Task: estimate the GGA-PBE result for Ca5Ag3 in I4/mcm.
Answer: average volume per atom 30.0 A^3/atom
Measurements on Ca5Ag3 (I4/mcm) find a volume of 30.32 Å³/atom (diffraction).